Computed values

According to HSE06 hybrid DFT, half-Heusler TiCoAs (under an applied pressure of 5 GPa) has a calculated energy gap of 1.85 eV. At the r2SCAN meta-GGA level, ordered AgGa$_{0.5}$Al$_{0.5}$S$_2$ (I$\bar{4}$) (+2.4% (001) biaxial strain, out-of-plane dimension fixed) shows a calculated energy gap of 1.82 eV. According to DFT (PBEsol), Ba2 O9 Sr1 Ti3 (P$\bar{3}$m1) has a polycrystalline shear modulus in the Voigt-Reuss-Hill approximation of 116.0 GPa, a Hill Young's modulus E$_H$ of 287.1 GPa, a second-order elastic constant C$_{11}$ of 341.2 GPa, a second-order elastic constant C$_{12}$ of 105.2 GPa and a second-order elastic constant C$_{13}$ of 100.5 GPa. According to DFT (PBE), GaAl3O6 (R-3) (R-3 order with 12% unlike pairs) has an energy per atom referenced to the R3 atomic arrangement of 1.399 meV atom⁻¹. According to DFT (PBEsol), ordered ZnS$_{0.1}$Se$_{0.8}$Te$_{0.1}$ (Cm) (-3% (001) biaxial strain) (remark: doubtful) has a directionally averaged hole effective mass (harmonic mean) of 0.272 mₑ. According to DFT-LDA, B1 In1 Sb2 (P$\bar{4}$m2) has a second-order elastic constant C$_{33}$ of 117.4 GPa, a second-order elastic constant C$_{44}$ of 40.86 GPa, a ν$_H$ of 0.291, an empirical-model Hv of 4.827 GPa, a polycrystalline longitudinal sound velocity of 4.191 km s⁻¹ and a transverse elastic wave velocity in the polycrystal of 2.276 km s⁻¹. At the DFT (PBEsol) level, ordered Mg$_{0.4}$Cd$_{0.4}$Hg$_{0.2}$S (R3m) shows a formation energy of -0.84 eV/atom. When KBr (Fm-3m) at ambient pressure is measured, the volume is 35.69 Å³/atom (diffraction). According to DFT (PBEsol), KBr (Pm-3m) (at 2 GPa) has an atomic volume of 27.9 Å^3/atom.